X2-Sc2SiO5 (space group C2/c) | Boltzmann equation in the hybrid HSE06 | share of the lattice thermal conductivity that is tunnelling between modes at 300 K by the Boltzmann equation in HSE06 28.59 % | ratio of the best direction's lattice thermal conductivity to the worst's at 300 K by the Boltzmann equation in HSE06 1.23 | lattice thermal conductivity in its worst direction at 300 K by the Boltzmann equation in HSE06 2.85 W/(m K) | mean width of the phonons, as a share of their frequency, at 300 K by the Boltzmann equation in HSE06 3.14 % | mean lattice thermal conductivity in HSE06 at 300 K 3.09 W/(m K); vs expt.: thermal conductivity 7.5 W/(m K) (monoclinic C2/c, single crystal, 303 K, undoped)
Ca₄Sb₂Te (space group I4̄2d, No. 122) | Boltzmann equation in the hybrid HSE06 | share of the lattice thermal conductivity that is tunnelling between modes at 300 K by the Boltzmann equation in HSE06 13.88 % | ratio of the lattice thermal conductivity in HSE06 at 300 K in the best direction to that in the worst 1.14 | lattice thermal conductivity in HSE06 at 300 K in the worst direction 1.44 W/(m K) | mean width of the phonons, as a share of their frequency, in HSE06 at 300 K 2.2 % | mean lattice thermal conductivity at 300 K by the Boltzmann equation in HSE06 1.51 W/(m K)
YMoN₃ (space group C2/c, No. 15) | Boltzmann equation in the hybrid HSE06 | share of the lattice thermal conductivity that is tunnelling between modes at 300 K by the Boltzmann equation in HSE06 5.00 % | ratio of the best direction's lattice thermal conductivity to the worst's at 300 K by the Boltzmann equation in HSE06 1.93 | lattice thermal conductivity in its worst direction at 300 K by the Boltzmann equation in HSE06 5.06 W/(m K) | mean width of the phonons, as a share of their frequency, in HSE06 at 300 K 1.7 % | mean lattice thermal conductivity in HSE06 at 300 K 7.01 W/(m K)
spinel ZnGa₂O₄ (space group Fd3̄m, No. 227) | Boltzmann equation in the hybrid HSE06 | share of the lattice thermal conductivity that is tunnelling between modes at 300 K by the Boltzmann equation in HSE06 3.15 % | ratio of the best direction's lattice thermal conductivity to the worst's at 300 K by the Boltzmann equation in HSE06 1.00 | lattice thermal conductivity in its worst direction at 300 K by the Boltzmann equation in HSE06 23.32 W/(m K) | mean width of the phonons, as a share of their frequency, at 300 K by the Boltzmann equation in HSE06 1.59 % | mean lattice thermal conductivity in HSE06 at 300 K 23.32 W/(m K); vs expt.: thermal conductivity 22.1 W/(m K) (spinel, single crystal, 298 K)
Sn2GeSi (space group I-42d) | Boltzmann equation in the hybrid HSE06 | share of the lattice thermal conductivity that is tunnelling between modes at 300 K by the Boltzmann equation in HSE06 0.37 % | ratio of the best direction's lattice thermal conductivity to the worst's at 300 K by the Boltzmann equation in HSE06 1.05 | lattice thermal conductivity in its worst direction at 300 K by the Boltzmann equation in HSE06 59.80 W/(m K) | mean width of the phonons, as a share of their frequency, at 300 K by the Boltzmann equation in HSE06 0.36 % | mean lattice thermal conductivity in HSE06 at 300 K 61.89 W/(m K)
Zn₂Te₃O₈ (space group C2/c, No. 15) | Boltzmann equation in the hybrid HSE06 | share of the lattice thermal conductivity that is tunnelling between modes at 300 K by the Boltzmann equation in HSE06 29.20 % | ratio of the best direction's lattice thermal conductivity to the worst's at 300 K by the Boltzmann equation in HSE06 1.78 | lattice thermal conductivity in its worst direction at 300 K by the Boltzmann equation in HSE06 1.14 W/(m K) | mean width of the phonons, as a share of their frequency, at 300 K by the Boltzmann equation in HSE06 4.29 % | mean lattice thermal conductivity at 300 K by the Boltzmann equation in HSE06 1.50 W/(m K) | mean lattice thermal conductivity in HSE06 at 300 K in grains of 20 nm 1.11 W/(m K)
GdBiTe₃ (space group R3m, No. 160) | Boltzmann equation in the hybrid HSE06+D3 | share of the lattice thermal conductivity that is tunnelling between modes at 300 K by the Boltzmann equation in HSE06 2.14 % | mean width of the phonons, as a share of their frequency, in HSE06 at 300 K 1.3 %
SrCu2S2 (space group I41/amd) | Boltzmann equation in the hybrid HSE06 | share of the lattice thermal conductivity that is tunnelling between modes at 300 K by the Boltzmann equation in HSE06 10.83 % | ratio of the best direction's lattice thermal conductivity to the worst's at 300 K by the Boltzmann equation in HSE06 1.00 | lattice thermal conductivity in HSE06 at 300 K in the worst direction 1.49 W/(m K) | mean width of the phonons, as a share of their frequency, at 300 K by the Boltzmann equation in HSE06 3.13 % | mean lattice thermal conductivity at 300 K by the Boltzmann equation in HSE06 1.49 W/(m K)
LaCrTeO₆ (space group P3̄1c, No. 163) | Boltzmann equation in the hybrid HSE06 | share of the lattice thermal conductivity that is tunnelling between modes at 300 K by the Boltzmann equation in HSE06 3.41 % | mean width of the phonons, as a share of their frequency, in HSE06 at 300 K 0.9 %
α-Mg₂V₂O₇ | Boltzmann equation in the hybrid HSE06 | share of the lattice thermal conductivity that is tunnelling between modes at 300 K by the Boltzmann equation in HSE06 11.04 % | ratio of the best direction's lattice thermal conductivity to the worst's at 300 K by the Boltzmann equation in HSE06 1.31 | lattice thermal conductivity in HSE06 at 300 K in the worst direction 4.92 W/(m K) | mean width of the phonons, as a share of their frequency, at 300 K by the Boltzmann equation in HSE06 1.62 % | mean lattice thermal conductivity at 300 K by the Boltzmann equation in HSE06 5.84 W/(m K)
Ca2BeN2 (space group I4/mmm) | Boltzmann equation in the hybrid HSE06 | share of the lattice thermal conductivity that is tunnelling between modes at 300 K by the Boltzmann equation in HSE06 1.22 % | ratio of the best direction's lattice thermal conductivity to the worst's at 300 K by the Boltzmann equation in HSE06 1.42 | lattice thermal conductivity in its worst direction at 300 K by the Boltzmann equation in HSE06 11.00 W/(m K) | mean width of the phonons, as a share of their frequency, at 300 K by the Boltzmann equation in HSE06 1.27 % | mean lattice thermal conductivity in HSE06 at 300 K 14.05 W/(m K)
Nd₂Si₂O₇ (space group C2/m, No. 12) | Boltzmann equation in the hybrid HSE06 | share of the lattice thermal conductivity that is tunnelling between modes at 300 K by the Boltzmann equation in HSE06 4.58 % | ratio of the lattice thermal conductivity in HSE06 at 300 K in the best direction to that in the worst 2.01 | lattice thermal conductivity in HSE06 at 300 K in the worst direction 4.04 W/(m K) | mean width of the phonons, as a share of their frequency, in HSE06 at 300 K 2.2 % | mean lattice thermal conductivity at 300 K by the Boltzmann equation in HSE06 5.98 W/(m K); vs expt.: Nd2Si2O7 (P41): thermal conductivity 1.2 W/(m K) (polycrystal, 295 K, steady-state thermoreflectance)
La2ZnO4 (space group Pnma) | Boltzmann equation in the hybrid HSE06 | share of the lattice thermal conductivity that is tunnelling between modes at 300 K by the Boltzmann equation in HSE06 11.52 % | ratio of the best direction's lattice thermal conductivity to the worst's at 300 K by the Boltzmann equation in HSE06 1.66 | lattice thermal conductivity in its worst direction at 300 K by the Boltzmann equation in HSE06 2.61 W/(m K) | mean width of the phonons, as a share of their frequency, at 300 K by the Boltzmann equation in HSE06 3.77 % | mean lattice thermal conductivity at 300 K by the Boltzmann equation in HSE06 3.51 W/(m K) | mean lattice thermal conductivity in HSE06 at 300 K in grains of 20 nm 1.54 W/(m K)
AgIn₂SbTe₂ (space group I4̄m2, No. 119) | Boltzmann equation in the hybrid HSE06 | share of the lattice thermal conductivity that is tunnelling between modes at 300 K by the Boltzmann equation in HSE06 2.14 % | ratio of the best direction's lattice thermal conductivity to the worst's at 300 K by the Boltzmann equation in HSE06 1.64 | lattice thermal conductivity in its worst direction at 300 K by the Boltzmann equation in HSE06 2.16 W/(m K) | mean width of the phonons, as a share of their frequency, at 300 K by the Boltzmann equation in HSE06 2.99 % | mean lattice thermal conductivity in HSE06 at 300 K 3.07 W/(m K)
Sn₃Te₄ (space group R3̄m, No. 166) | Boltzmann equation in the hybrid HSE06+D3 | share of the lattice thermal conductivity that is tunnelling between modes at 300 K by the Boltzmann equation in HSE06 4.68 % | mean width of the phonons, as a share of their frequency, at 300 K by the Boltzmann equation in HSE06 1.54 %
BaSrTa2O7 (space group Immm) | Boltzmann equation in the hybrid HSE06 | share of the lattice thermal conductivity that is tunnelling between modes at 300 K by the Boltzmann equation in HSE06 14.15 % | ratio of the best direction's lattice thermal conductivity to the worst's at 300 K by the Boltzmann equation in HSE06 3.09 | lattice thermal conductivity in its worst direction at 300 K by the Boltzmann equation in HSE06 1.83 W/(m K) | mean width of the phonons, as a share of their frequency, at 300 K by the Boltzmann equation in HSE06 2.72 % | mean lattice thermal conductivity in HSE06 at 300 K 4 W/(m K)